Computed values

We ran PBE+D3(BJ) on a sheet of 6H-CdI2 (P-3m1) (2 layers) and found that its ionization potential is 6.26 eV. We ran DFT-PBE on a 2D sheet of MgH$_{2}$O$_{2}$ and found that its ionization potential is 4.52 eV. We ran DFT (LDA) on a 2D sheet of ordered GaTe$_{0.5}$Se$_{0.5}$ (P3m1) (1 layer) (remark: doubtful) and found that its ionization potential is 5.68 eV. We ran PBE+D3(BJ) on a 2D sheet of TiSSe (P6$_{3}$mc) (2 layers) (remark: doubtful) and found that its ionization potential is 6.02 eV. When tetragonal AgGaS$_{2}$ (110) (8.0 Å film) is calculated with revPBE, the ionization potential is 5.84 eV. When the (100) face of rutile (TiO$_{2}$) (11.5 Å film) is calculated with DFT-r2SCAN, the ionization potential is 8.02 eV. As measured, TiO2 (P42/mnm) has an ionisation energy of 8 eV ((110) face). When Ga$_{2}$Ge$_{2}$O$_{7}$ (001) (C2/c) (4.6 Å film) is calculated with DFT-PBE, the ionization potential is 6.85 eV. When a (010) slab of monoclinic InGaAl₂P₄ (indium gallium aluminum phosphide) (Cm) (5.9 Å film) is calculated with DFT-r2SCAN, the ionization potential is 5.72 eV. We ran rev-vdW-DF2 on a sheet of In3GaSe3S (Cm) (1 layer) and found that its ionization potential is 6.20 eV. We ran DFT-PBE on ordered Sn$_{0.5}$Ge$_{0.5}$O$_{2}$ (100) (Cmmm) (12.9 Å film) and found that its ionization potential is 7.95 eV. We ran DFT (LDA) on ordered ZnS$_{0.5}$Se$_{0.5}$ (11$\bar{2}$0) (R3m) (5.8 Å film) and found that its ionization potential is 5.83 eV. We ran DFT-PBEsol on Cd$_{5}$S$_{3}$SeTe (11$\bar{2}$0) (R3m) (6.4 Å film) and found that its ionization potential is 5.63 eV. We ran DFT-r2SCAN on CsLiS (11$\bar{2}$0) (P6$_{3}$/mmc) (6.4 Å film) and found that its ionization potential is 3.77 eV. When a 2D sheet of HfPt$_{3}$S$_{3}$Te$_{2}$Se$_{3}$ is calculated with DFT-PBEsol (remark: doubtful), the ionization potential is 4.93 eV. We ran DFT-PBEsol on ZrGeO$_{4}$ (010) (Cmmm) (10.0 Å film) and found that its ionization potential is 6.97 eV. We ran DFT-PBE on the (100) surface of ZrTiO4 (Pmn21) (3.9 Å film) and found that its ionization potential is 7.69 eV.